Simulation summary

| Crystal | Space group | Case | Method | Remark | Result | expt. |
|---|---|---|---|---|---|---|
| CaO6Ru2Sr | I-42m | - | r²SCAN+D3(BJ) | - | density of states within about 0.2 eV of the Fermi energy 0.265 states/eV per atom; spin polarization P close to the Fermi level -98.39 %; largest atomic spin magnetic moment 1.109 μ_B | - |
| C3GePb4 | P-43m | - | SevenNet-0 (machine-learned potential) | - | formation energy per atom 1.37 eV per atom | - |
| TiTa8AlC6 | P-6m2 | -3% uniaxial strain along [11-20] | r2SCAN | doubtful: the cells may differ in a second way, such as a distortion that only some of them made, so their differences needn't come from the stated change | net magnetization 0.06 μ_B/atom | - |
| ordered Hf0.5Zr0.5 | P-6m2 | +3% biaxial strain in the (0001) plane, other dimensions held | PBEsol | - | average nearest-neighbor distance ⟨d_NN⟩ 3.158 Å; minimum first-shell distance around Zr 3.158 Å; longest Zr–X distance (X = first-shell neighbor) 3.264 Å | - |
| 4H-SZn | - | -2.25% biaxial strain in the (0001) plane, other dimensions held | PET-OMat-S (machine-learned potential) | - | minimum optical phonon frequency ω_min at the Γ point (imaginary modes negative) 56.17 cm^-1 | - |
| ordered Mg0.5Zn0.5O | P-6m2 | -0.8% uniaxial strain along [0001] | PET-OMAD-S (machine-learned potential) | - | volume per atom 11.2 Å³ per atom | - |
| K4CuCrS4 | I222 | +2% biaxial strain in the (001) plane, other dimensions held | PW91 | - | net magnetization 0.30 μ_B/atom | - |
| Cu2GaO8Sc3 | R-3m | -3% biaxial strain in the (11-20) plane | MACE-MPA-0 (machine-learned potential) | - | energy difference ΔE with respect to the unstrained lattice 15.90 meV per atom; average in-plane stress (tensile positive) -7.205 GPa | - |
| Ba3Nb2O9Sr | P6_3/mmc | +1.5% uniaxial strain along [1-100], other dimensions held | PBEsol | - | calculated E_gap 3.41 eV | - |
| Te2Zr | - | nanosheet | PBEsol | - | minimum optical phonon frequency ω_min at the Γ point (imaginary modes negative) 97.18 cm^-1 | - |
| MnO6Sr2V | P4/mmm | - | PBEsol | - | formation energy per atom -2.66 eV per atom | - |
| beta-CsI3Pb | - | -1% biaxial strain in the (001) plane | PBE | - | calculated E_g^dir 1.528 eV | - |
| HfN2Ta | P-6m2 | at 2 GPa | PBEsol | - | ΔV/V_0 -0.612 % | - |
| Cu3S4Zn | P4mm | - | rev-vdW-DF2 | - | volume per atom 19.1 Å³ per atom | - |
| PdPtTi2 | Pmm2 | - | MACE-MPA-0 (machine-learned potential) | without LO-TO splitting | top zone-centre optical mode 217 cm^-1 | - |
| BrPTi | P3m1 | - | MACE-MPA-0+D3(BJ) (machine-learned potential) | - | formation energy per atom -0.90 eV per atom | - |
| GeSiTiZr | Pm | at 9 GPa | LDA | - | volume per atom 15.3 Å³ per atom | - |
| Ga3Al5As8 | P3m1 | P3m1 order with 38% unlike pairs | PW91 | - | calculated E_g^dir 1.072 eV | - |
| O6PbSn2Sr | Fm-3m | - | MACE-MPA-0 (machine-learned potential) | - | volume per atom 13.9 Å³ per atom | - |
| ordered Ge0.25Si0.75O2 | P321 | P321 order with 12% unlike pairs | PBE | - | formation energy per atom -2.50 eV per atom | - |
| C2SiZr | P-6m2 | - | rev-vdW-DF2 | - | elastic modulus C33 187.3 GPa; elastic modulus C44 70.15 GPa | - |
| Ge6LuMn6 | P6/mmm | - | PBE | - | volume per atom 14.4 Å³ per atom | volume 14.62 Å³/atom (diffraction) |
| MoNiW | P3m1 | - | PET-OMat-S (machine-learned potential) | - | formation energy per atom 0.28 eV per atom | - |
| PdTa2Se5 | - | sheet | PBEsol | doubtful | workfunction 5.04 eV | - |